Computed values

compound, space group, method, result, measured
scheelite-type sodium metaperiodate, -, DFT (r2SCAN), clamped-ion dielectric permittivity ε(∞) 2.99; minimum optical vibrational frequency 97 cm-1; highest optical phonon frequency for q → 0 including the nonanalytic term 873 cm-1; Na vibrational wavenumber (in phase with its own images) 150 cm-1, -
K4HfTe3Cl2, P21/m, DFT (r2SCAN), clamped-ion dielectric permittivity ε(∞) 4.69, -
RbTaOCl4, P4, DFT (r2SCAN), clamped-ion dielectric permittivity ε(∞) 3.22, -
Ag5Au3S4, R-3m, DFT (r2SCAN), clamped-ion dielectric permittivity ε(∞) 9.13; lowest optical phonon frequency at Γ 12 cm-1; highest optical phonon frequency for q → 0 including the nonanalytic term 368 cm-1, -
gamma-copper monoiodide, F-43m, DFT (r2SCAN), clamped-ion dielectric permittivity ε(∞) 5.70; lowest optical phonon frequency at Γ 130 cm-1; highest optical phonon frequency for q → 0 including the nonanalytic term 144 cm-1; mean infrared-active phonon frequency 130 cm-1, electronic permittivity = 5.5 (zincblende)
scheelite-type thorium orthogermanate, -, DFT (r2SCAN), clamped-ion dielectric permittivity ε(∞) 4.11; minimum optical vibrational frequency 112 cm-1; highest optical phonon frequency for q → 0 including the nonanalytic term 803 cm-1; negative-permittivity bandwidth in the 770–1250 cm⁻¹ range 0 cm-1, -
LuTiO3I, C2/m, DFT (r2SCAN), clamped-ion dielectric permittivity ε(∞) 4.43, -
chromic anhydride, Cmcm, DFT (r2SCAN), clamped-ion dielectric permittivity ε(∞) 4.13, -
RbVTeO6, Ima2, DFT (r2SCAN), clamped-ion dielectric permittivity ε(∞) 4.42, -
zircon-type hafnium(IV) silicate, -, DFT (r2SCAN), clamped-ion dielectric permittivity ε(∞) 3.70; lowest optical phonon frequency at Γ 144 cm-1; highest optical phonon frequency for q → 0 including the nonanalytic term 1110 cm-1; mean infrared-active phonon frequency 286 cm-1, HfSiO4 (phase not stated): electronic permittivity = 3.8
TiSnO4, I-4m2, DFT (r2SCAN), clamped-ion dielectric permittivity ε(∞) 4.84; lowest optical phonon frequency at Γ 100 cm-1; highest optical phonon frequency for q → 0 including the nonanalytic term 823 cm-1, -
delafossite copper(I) gallium oxide, -, DFT (r2SCAN), clamped-ion dielectric permittivity ε(∞) 5.47; lowest optical phonon frequency at Γ 133 cm-1; highest optical phonon frequency for q → 0 including the nonanalytic term 755 cm-1; mean infrared-active phonon frequency 405 cm-1, -
2H-MoSe2, P63/mmc, DFT (r2SCAN), clamped-ion dielectric permittivity ε(∞) 12.90, "electronic permittivity = 17.1 (2H, in the basal plane, infrared reflectivity)"
LiAl(CN2)2, C2/m, DFT (r2SCAN), clamped-ion dielectric permittivity ε(∞) 3.47, -
bismuth selenide iodide, Pmmn, DFT (r2SCAN), clamped-ion dielectric permittivity ε(∞) 12.83, -
Na4Al3Ti3O12Cl, P-43n, DFT (r2SCAN), clamped-ion dielectric permittivity ε(∞) 2.54; lowest optical phonon frequency at Γ 75 cm-1; highest optical phonon frequency for q → 0 including the nonanalytic term 930 cm-1; mean infrared-active phonon frequency 184 cm-1, -
CdAlBO4, I-4, DFT (r2SCAN), clamped-ion dielectric permittivity ε(∞) 3.07; lowest optical phonon frequency at Γ 132 cm-1; highest optical phonon frequency for q → 0 including the nonanalytic term 1072 cm-1, -
LiRaF3, Pm-3m, hybrid DFT (HSE06), clamped-ion dielectric permittivity ε(∞) 2.48; lowest optical phonon frequency at Γ 119 cm-1; highest optical phonon frequency for q → 0 including the nonanalytic term 460 cm-1, -
ScAlCO, P6_3mc, DFT (r2SCAN), clamped-ion dielectric permittivity ε(∞) 7.02; minimum optical vibrational frequency 128 cm-1; highest optical phonon frequency for q → 0 including the nonanalytic term 827 cm-1; maximum refractive index n over all polarization directions 2.78; max. principal BEC of Sc 4.06 e, -
RaTiO3, P63/mmc, hybrid DFT (HSE06), clamped-ion dielectric permittivity ε(∞) 4.05; lowest optical phonon frequency at Γ -181 cm-1; highest optical phonon frequency for q → 0 including the nonanalytic term 695 cm-1, -
SnF3, R-3, DFT (r2SCAN), clamped-ion dielectric permittivity ε(∞) 2.62; lowest optical phonon frequency at Γ 85 cm-1; highest optical phonon frequency for q → 0 including the nonanalytic term 592 cm-1; mean infrared-active phonon frequency 116 cm-1, -
NbO2(OCN), Pc, DFT (r2SCAN), clamped-ion dielectric permittivity ε(∞) 3.87; minimum optical vibrational frequency 38 cm-1; highest optical phonon frequency for q → 0 including the nonanalytic term 2388 cm-1; total width of the hyperbolic bands 708 cm-1, -
perovskite KMgF3, Pm-3m, DFT (r2SCAN), clamped-ion dielectric permittivity ε(∞) 2.03; minimum optical vibrational frequency 159 cm-1; highest optical phonon frequency for q → 0 including the nonanalytic term 567 cm-1; 1/ε_∞ − 1/ε_0 0.331, "electronic permittivity = 1.85 (single crystal, infrared reflectivity at room temperature)"
NaNbSe2, P6_3/mmc, DFT (r2SCAN), clamped-ion dielectric permittivity ε(∞) 11.74; lowest optical phonon frequency at Γ 42 cm-1; highest optical phonon frequency for q → 0 including the nonanalytic term 310 cm-1, -
calcium gallium sulfide, Fddd, DFT (r2SCAN), clamped-ion dielectric permittivity ε(∞) 5.19; lowest optical phonon frequency at Γ 55 cm-1; highest optical phonon frequency for q → 0 including the nonanalytic term 411 cm-1, -
LiSbO3, R3c, DFT (r2SCAN), clamped-ion dielectric permittivity ε(∞) 3.92; lowest optical phonon frequency at Γ 213 cm-1; highest optical phonon frequency for q → 0 including the nonanalytic term 826 cm-1; mean infrared-active phonon frequency 266 cm-1, -
neodymium oxide bromide, P4/nmm, DFT (r2SCAN), clamped-ion dielectric permittivity ε(∞) 4.41, -
RbKI2Br4, P2/m, DFT (r2SCAN), clamped-ion dielectric permittivity ε(∞) 4.21, -
Cu3VO4, Pmn21, DFT (r2SCAN), clamped-ion dielectric permittivity ε(∞) 9.65; lowest optical phonon frequency at Γ 53 cm-1; highest optical phonon frequency for q → 0 including the nonanalytic term 780 cm-1, -
BiScO2S, P3m1, DFT (r2SCAN), clamped-ion dielectric permittivity ε(∞) 7.54; lowest optical phonon frequency at Γ 114 cm-1; highest optical phonon frequency for q → 0 including the nonanalytic term 578 cm-1, -
Na2PtS2, Immm, DFT (r2SCAN), clamped-ion dielectric permittivity ε(∞) 5.85, -
SrCa2Sb2, P-3m1, DFT (r2SCAN), clamped-ion dielectric permittivity ε(∞) 7.04, -